Simulation summary

Q: What does r²SCAN give for Ca1 O6 Pt2 Sr1 (C2/m, no. 12)?
A: The average volume per atom is 11.9 A^3/atom.

Experimentally, unstrained Al1 Ba1 Ge1 H1 (P3m1) has a volume of 21.32 Å³/atom (300 K, diffraction).
Q: What does PET-OMAD-S (machine-learned potential) give for Al1 Ba1 Ge1 H1 (P3m1, no. 156) (+1.5% axial strain in the [0001] direction)?
A: The average volume per atom is 21.0 A^3/atom.

Q: What does PBEsol give for Hf5 W1 Zn2 (I4/mmm, no. 139) (remark: doubtful: it relaxed to a cell whose proportions differ from the given one's by over 8%)?
A: The average volume per atom is 18.5 A^3/atom.

Q: What does r²SCAN give for Ca2 Ir4 Si3 Ta1 (P-4m2, no. 115)?
A: The average volume per atom is 17.5 A^3/atom.

Task: estimate the r²SCAN result for chalcopyrite MgSiAs<sub>2</sub>.
Answer: average volume per atom 23.4 A^3/atom

Task: estimate the PBEsol result for Cu3 O6 Sc1 (Cmmm, no. 65) (-1% axial strain in the [010] direction).
Answer: average volume per atom 10.1 A^3/atom

Q: What does PBEsol give for Mg2CuFeO3Se (P4/nmm)?
A: The average volume per atom is 12.5 A^3/atom.

In the lab, HfGe2 (Cmcm) shows a volume of 18.03 Å³/atom (diffraction).
Q: What does PET-OMAD-S (machine-learned potential) give for ZrSi2-type HfGe<sub>2</sub>?
A: The average volume per atom is 17.4 A^3/atom.

Task: estimate the PET-MAD-S 1.6 (machine-learned potential) result for Cd2 Hg1 Mg2 Te5 (Cm, no. 8) (under biaxial strain of +1% in the (001) plane).
Answer: average volume per atom 34.9 A^3/atom

Task: estimate the PBEsol result for Ge2 Nb2 Si4 W1 (C2/m, no. 12).
Answer: average volume per atom 14.6 A^3/atom

Q: What does EAM (force field) give for Ag1 Cu2 Pt1 (Pmm2, no. 25)?
A: The average volume per atom is 13.9 A^3/atom.

Task: estimate the optB88-vdW result for Cd1 F6 Li1 Rb2 (Fm-3m, no. 225).
Answer: average volume per atom 15.2 A^3/atom